DFT results

At the PET-OMAD-S (machine-learned potential) level, MgPbSSe (R3m) shows a V/N of 22.8 Å³/atom. At the PET-MAD-S 1.6 (machine-learned potential) level, Sc$_{2}$InGa$_{2}$N$_{5}$ (Immm, orthorhombic) shows a V/N of 10.9 Å³/atom. At the r2SCAN level, SrZr$_{3}$O$_{6}$ (R32, rhombohedral) shows a V/N of 13.2 Å³/atom. According to PBE, Mg4SSe2Te (Pm) has a V/N of 27.5 Å³/atom. Experiment gives In (I4/mmm) a volume of 25.49 Å³/atom (diffraction). According to PBEsol, In (R$\bar{3}$m, rhombohedral) has a V/N of 26.0 Å³/atom. According to PBEsol, PtNiGe$_{2}$ (Pmn2$_{1}$, orthorhombic) (-3% uniaxial strain along [010]) has a V/N of 14.7 Å³/atom. According to vdW-DF-cx, SnGeO$_{2}$ (P4/nmm, tetragonal) has a V/N of 16.1 Å³/atom. Experimentally, CuTe (Pmmn) has a volume of 22.45 Å³/atom (diffraction). According to PET-MAD-S 1.6 (machine-learned potential), CuTe (F$\bar{4}$3m, cubic) has a V/N of 24.9 Å³/atom. According to PBEsol, FePtPdNi (Pmmm, orthorhombic) (+0.75% biaxial strain in the (010) plane) has a V/N of 13.1 Å³/atom. At the PBE+D3(BJ) level, CuZnAlBi$_{2}$ (Pmmm, orthorhombic) shows a V/N of 23.0 Å³/atom. According to PBE, Ru$_{2}$Nb$_{3}$N$_{5}$ (R$\bar{3}$m, rhombohedral) has a V/N of 10.4 Å³/atom. At the PBE level, TaWFe$_{4}$ (P$\bar{3}$m1, trigonal) shows a V/N of 12.6 Å³/atom. At the PET-OMAD-S+D3(BJ) (machine-learned potential) level, HfTiBr$_{5}$Cl$_{3}$ (P1, triclinic) (+3% biaxial strain in the (001) plane) shows a V/N of 27.9 Å³/atom. According to r2SCAN, Ga2AlP3 (P63mc) has a V/N of 20.3 Å³/atom. In experiments on CuInS2 (I-42d), the volume is 21.20 Å³/atom (diffraction). According to r2SCAN, CuAu-ordered CuInS$_{2}$ has a V/N of 21.2 Å³/atom. At the PET-OMAD-S (machine-learned potential) level, Au$_{4}$HfS$_{4}$ (I$\bar{4}$2m, tetragonal) shows a V/N of 21.6 Å³/atom. At the AM05 level, Al$_{3}$AsSb$_{2}$ (I$\bar{4}$m2, tetragonal) shows a V/N of 27.4 Å³/atom. At the SevenNet-0 (machine-learned potential) level, Fe$_{14}$CoNi (Cmmm, orthorhombic) shows a V/N of 11.7 Å³/atom. According to PBE, SnSiO$_{4}$ (P2, monoclinic) (+1.6% biaxial strain in the (100) plane) has a V/N of 15.0 Å³/atom. According to SevenNet-l3i5 (machine-learned potential), Ni$_{2}$Ge (P6$_{3}$/mmc, hexagonal) has a V/N of 11.8 Å³/atom. At the EAM (force field) level, NiAgCu$_{2}$ (R3m, rhombohedral) shows a V/N of 13.3 Å³/atom. At the SevenNet-0 (machine-learned potential) level, Li$_{2}$NbOsO$_{6}$ (R3, rhombohedral) (-2.4% biaxial strain in the (0001) plane) shows a V/N of 10.4 Å³/atom. At the PET-OMat-S (machine-learned potential) level, NiCuSbAs (P3m1, trigonal) shows a V/N of 17.1 Å³/atom. According to LDA, ZrTa$_{3}$AlC$_{5}$ (R3m, rhombohedral) (-1.5% uniaxial strain along [0001]) has a V/N of 10.8 Å³/atom.